{"compound": "SiGe", "space_group": "Pmma", "method": "B3LYP", "computed band gap [eV]": 1.75, "experiment": "Si0.5Ge0.5 (alloy, amorphous): optical gap 1.43 eV (film, hydrogenated a-Si,Ge:H, about 50 at.% Ge, magnetron sputtered, Tauc plot)"}
{"compound": "BaSrZr2O6", "space_group": "Fmm2", "method": "PW91", "remark": "doubtful: it includes the strain energy of another functional's geometry", "energy relative to the Pmm2 order [meV/atom]": -8.838}
{"compound": "CsI", "space_group": "Fm-3m", "system": "+2% biaxial strain in the (111) plane", "method": "HSE06@PBE", "computed smallest direct gap [eV]": 4.871, "experiment": "unstrained CsI (Pm-3m): band gap 6.2 eV"}
{"compound": "CdTiSb2", "space_group": "R3m", "method": "LAK", "remark": "doubtful: it includes the strain energy of another functional's geometry", "energy of formation [eV per atom]": 0.23}
{"compound": "TaSi", "space_group": "P6_3/mmc", "system": "at 4.5 GPa", "method": "DFT-r2SCAN", "remark": "doubtful", "mean Fermi velocity [10⁵ m/s]": 4.158}
{"compound": "SrHF", "space_group": "F-43m", "system": "-1.5% biaxial strain in the (001) plane", "method": "LAK", "volume [Å³ per atom]": 16.2}
{"compound": "rutile IrO2", "system": "+1% biaxial strain in the (110) plane", "method": "DFT-PBE", "lattice constant a [Å]": 4.540, "lattice constant c [Å]": 3.212, "density [g/cm³]": 11.25, "mean distance to the nearest neighbour [Å]": 1.984, "shortest distance from O to its first shell of neighbours [Å]": 1.970, "longest distance from O to its first shell of neighbours [Å]": 2.027, "experiment": "unstrained IrO2 (P42/mnm): a = 4.497, c = 3.142 Å (powder X-ray diffraction); unstrained IrO2 (tetragonal, P42/mnm): density 11.7 g/cm³ (298 K)"}
{"compound": "MgSnO3", "space_group": "R3m", "system": "+2% biaxial strain in the (0001) plane, other dimensions held", "method": "optB88-vdW", "energy relative to the unstrained cell [meV/atom]": 12.20, "mean in-plane stress, positive in tension [GPa]": 6.058}
{"compound": "HfSeTe", "space_group": "P-6m2", "system": "-0.5% biaxial strain in the (0001) plane", "method": "rev-vdW-DF2", "lattice constant a [Å]": 3.724, "lattice constant c [Å]": 13.55, "density [g/cm³]": 7.861, "mean distance to the nearest neighbour [Å]": 2.795, "shortest distance from Hf to its first shell of neighbours [Å]": 2.716, "longest distance from Hf to its first shell of neighbours [Å]": 2.874}
{"compound": "Sr2ZrTiO6", "space_group": "P4/mbm", "method": "rigid-ion Morse (force field)", "bulk modulus [GPa]": 164}
{"compound": "ε-CoSi", "system": "-1.5% uniaxial strain along [110]", "method": "GFN1-xTB (tight binding)", "volume [Å³ per atom]": 11.4}
{"compound": "TiMoN2", "space_group": "P3m1", "method": "DFT (LDA)", "net moment [μB per atom]": 0.00}
{"compound": "γ-PtBi2", "system": "-3% biaxial strain in the (0001) plane", "method": "DFT-r2SCAN", "volume [Å³ per atom]": 26.3, "experiment": "unstrained PtBi2 (Pa-3): volume 25.09 Å³/atom (diffraction)"}
{"compound": "SrCeO3", "space_group": "P3m1", "system": "-3% biaxial strain in the (0001) plane, other dimensions held", "method": "DFT-PBE", "energy relative to the unstrained cell [meV/atom]": 29.18, "mean in-plane stress, positive in tension [GPa]": -10.21}
{"compound": "Ti2CoCu", "space_group": "P4/mmm", "system": "+4.5% shear strain between [100] and [001]", "method": "EAM (force field)", "energy relative to the unstrained cell [meV/atom]": 8.041, "shear stress [GPa]": 3.953}
{"compound": "cubic PbTiO3", "space_group": "Pm-3m", "method": "DFT-PBEsol", "remark": "without LO-TO splitting", "top optical phonon [cm⁻¹]": 487, "experiment": "PbTiO3 (tetragonal, P4mm): highest zone-centre phonon 794 cm⁻¹ (single crystal, A1(LO3) mode, Raman)"}
{"compound": "NaCo4Sb12", "space_group": "Im-3", "method": "DFT-PBE", "computed gap between filled and empty bands at the mesh's k-points, which can be wider than the band gap (0 if under 0.1 eV) [eV]": 0.00}
{"compound": "3C-SiC", "space_group": "F-43m", "method": "DFT-r2SCAN", "remark": "doubtful: it includes the strain energy of another functional's geometry", "energy relative to the wurtzite structure [meV/atom]": -3.75}
{"compound": "Li2GeWTe6", "space_group": "R3", "method": "PET-MAD-S 1.6 (machine-learned potential)", "energy of formation [eV per atom]": -0.23}
{"compound": "FeAl2", "space_group": "I4/mmm", "system": "on the lattice of RuAl2", "method": "DFT-PBEsol", "remark": "doubtful", "density of states within about 0.2 eV of the Fermi level [states/eV per atom]": 0.236}
{"compound": "t-HfO2", "system": "-2% uniaxial strain along [001]", "method": "DFT-PBEsol", "lowest optical phonon at the zone centre (negative if imaginary) [cm⁻¹]": 107.6}
{"compound": "α-GeTe", "space_group": "R3m", "system": "+1.6% biaxial strain in the (11-20) plane", "method": "DFT-PBEsol", "volume [Å³ per atom]": 26.9, "experiment": "unstrained GeTe (Fm-3m): volume 26.81 Å³/atom (diffraction)"}
{"compound": "CrN", "space_group": "P-6m2", "method": "DFT-PBE", "density of states within about 0.2 eV of the Fermi level [states/eV per atom]": 0.712, "mean Fermi velocity [10⁵ m/s]": 3.284}
{"compound": "Ba2GdInTe5", "space_group": "Cmc2_1", "method": "PBE+U", "volume [Å³ per atom]": 37.6, "experiment": "volume 35.32 Å³/atom (153 K, diffraction)"}
{"compound": "In3P2Sb", "space_group": "Imm2", "method": "MACE-MPA-0 (machine-learned potential)", "bulk modulus [GPa]": 56}
{"compound": "YSc", "space_group": "P-6m2", "system": "+2.4% biaxial strain in the (0001) plane, other dimensions held", "method": "SCAN", "computed band gap [eV]": 0.00}
{"compound": "HfVS4", "space_group": "P-4m2", "method": "DFT-PBE", "density of states within about 0.2 eV of the Fermi level [states/eV per atom]": 0.555, "spin polarisation near the Fermi level [%]": 83.26, "largest spin moment on one atom [μB]": 1.567}
{"compound": "NbV4Si3", "space_group": "I4/mcm", "system": "+3.6% biaxial strain in the (001) plane", "method": "PET-OMAD-S (machine-learned potential)", "volume [Å³ per atom]": 14.1}
{"compound": "HfNiGe", "space_group": "F-43m", "system": "+2% biaxial strain in the (001) plane", "method": "DFT-r2SCAN", "computed smallest direct gap [eV]": 1.452}
{"compound": "CoVOF5", "space_group": "P3_1", "method": "DFT-r2SCAN", "net moment [μB per atom]": 0.38}
{"compound": "ordered PbS0.25Se0.75", "space_group": "P4/mmm", "method": "DFT-r2SCAN", "volume [Å³ per atom]": 28.8}
{"compound": "CePbAl2O6", "space_group": "R32", "system": "-1.2% biaxial strain in the (0001) plane", "method": "DFT-PBE", "lattice constant a [Å]": 5.338, "lattice constant c [Å]": 13.24, "density [g/cm³]": 7.582, "mean distance to the nearest neighbour [Å]": 2.004, "shortest distance from Ce to its first shell of neighbours [Å]": 2.277, "longest distance from Ce to its first shell of neighbours [Å]": 2.277}